Simulation summary

Calculations on neutral interstitial O (Oᵢ) in GeSi₅ (Cm) (36-atom supercell, Ge-rich conditions) with GGA-PBEsol yield a defect formation energy of -3.18 eV. Calculations on the diamond-cubic Ge (111) surface (Fd-3m) (13.3 Å layer with hydrogen surface passivation) with r²SCAN yield an ionization potential (IP) of 4.60 eV. With GGA-PBE, we obtain for the Y₂ScNbO₇ (010) surface (Cm) (9.6-Å-thick slab) an ionization potential (IP) of 5.55 eV. Calculations on a nanosheet of NiGa₂S₄ (P-3m1) (2-layer-thick film) with r2SCAN+D3(BJ) (remark: not the ground state) yield a magnetization M of 0.29 μB per atom. Calculations on the (110) surface of CoPt2Ni (Pmmm) (8.7 Å film) with GGA-PBE yield a vacuum work function of 5.25 eV. With r²SCAN, we obtain for HfNbVTiO8 (Pmmm) a magnetization M of 0.15 μB per atom. With BLYP, we obtain for the L12 Zr₃Al (111) surface (7.6-Å-thick slab) an average DOS within approximately ±0.2 eV of the Fermi level of 1.771 states/eV per atom. With LDA, we obtain for Bi substituting for Hf in HfSiO4 (I41/amd) (1 in 6) a unit-cell edge length a of 6.577 Å, a lattice constant c of 5.983 Å, an average distance from the dopant site to its 8 nearest neighbors of 2.267 Å and a change in average atomic volume of 2.177 %. With MACE-MPA-0 (machine-learned potential), we obtain for AlSb (F-43m) a V/N of 29.9 A^3/atom. As measured, it has a volume of 28.86 Å³/atom (diffraction). With r²SCAN, we obtain for D019 WIr3 (P63/mmc) a formation enthalpy of -0.36 eV/atom. Calculations on epsilon-Au₃In with GGA-PBEsol yield a V/N of 17.9 A^3/atom. When it is measured, the volume is 17.98 Å³/atom (diffraction). Calculations on an Al dopant on a C site (AlC) in Ge₅C (I-4m2) (1 of 5 replaced) with r²SCAN yield a substitution energy E_sub of -2.86 eV. Calculations on a neutral N vacancy (site 8 of 8) in In2GaAl5N8 (P3m1) (48-atom cell) with GGA-PBE yield an average outward relaxation of the first-neighbor shell around the defect of 0.096 Å and a greatest distance moved by any host atom of 0.313 Å. Calculations on the δ-AuSn (10-10) surface (P6₃/mmc) (3.8-Å-thick slab) with GGA-PBEsol yield a surface energy σ of 0.61 J/m2. Calculations on HfFeGe (P-62m) with MS2 yield a theoretical band-gap energy of 0.00 eV. With HSE06@PBE, we obtain for Si₂N₂O (Cmc2₁) a theoretical smallest valence-to-conduction band gap at the same k-point of 6.604 eV. Calculations on MgCdZn₆O₈ (Pm) with GGA-PBE yield a formation enthalpy of -1.52 eV/atom. With LDA, we obtain for a (111) film of Al3Co (about 11 Å thick, with Sb for the outermost Al) a theoretical band-gap energy of 0.00 eV. With GGA-PBE, we obtain for a Hf dopant on a La site (HfLa) in CaCu5-type LaCu₅ (P6/mmm) (Hf doping level: 25%) an average DOS within approximately ±0.4 eV of the Fermi level of 0.604 states/eV per atom. Calculations on the (11-20) surface of Ag (R-3m) (4.3 Å film) with LDA yield a vacuum work function of 4.58 eV. As measured, Ag (Fm-3m) has a work function of 4.7 eV (photoelectric). Calculations on a neutral vacant Hf site (VHf) in HfZrTiN₃ (P3m1) (calculated in a cell of 24 atoms) with GGA-PBEsol yield an average outward relaxation of the first-neighbor shell around the defect of 0.088 Å and a greatest distance moved by any host atom of 0.115 Å. Calculations on MgLaTl (P-62m) with GGA-PBE yield a V/N of 29.0 A^3/atom. In the lab, it shows a volume of 28.07 Å³/atom (diffraction). With HSE06@PBE, we obtain for the beta-NaFeO2-type MgSiN₂ (100) surface (13.2-Å-thick slab) a theoretical band-gap energy of 3.56 eV. Experimentally, bulk MgSiN2 (Pna21) has a band gap of 5.6 eV (X-ray emission and absorption). With PET-MAD-S 1.6 (machine-learned potential), we obtain for Ti2SiGe (Pmmm) a formation enthalpy of -0.51 eV/atom. With GGA-PBEsol, we obtain for the GaAl₅ (100) surface (C2/m) (18.1-Å-thick slab) an avg. NN distance r_NN of 2.798 Å, a slab thickness d between the centres of the outermost atoms of 16.18 Å and a shortest nearest-neighbor distance of 2.786 Å. With GGA-PBEsol, we obtain for neutral interstitial C (Cᵢ) in Cu3Au-type TaIr₃ (calculated in a cell of 32 atoms) an average DOS within approximately ±0.4 eV of the Fermi level of 0.388 states/eV per atom. With LDA, we obtain for the ScTlS₂ (11-20) surface (P6₃/mmc) (7.5-Å-thick slab) an electron affinity χ of 3.29 eV. Calculations on a Na dopant on a Ca site (NaCa) in CaGe₂ (P-3m1) (1 of 9 replaced) with rSCAN (remark: doubtful: it includes the strain energy of another functional's geometry) yield a substitution energy E_sub of 0.82 eV. Calculations on the VNbS₄ (100) surface (Cmmm) (16.4-Å-thick slab) with GGA-PBEsol yield an average DOS within approximately ±0.2 eV of the Fermi level of 0.731 states/eV per atom. With GGA-PBE, we obtain for the (0001) surface of α-quartz BeF2 (P3121) (8.7 Å film) an ionization potential (IP) of 8.92 eV. Calculations on the In₂GaAl₂P₅ (11-20) surface (R3m) (4.0-Å-thick slab) with r2SCAN0+D4 yield an ionization potential (IP) of 6.68 eV. Calculations on the (110) surface of Ru2CoCu (Pmmm) (4.2 Å film) with GGA-PBEsol (remark: doubtful) yield a vacuum work function of 5.17 eV.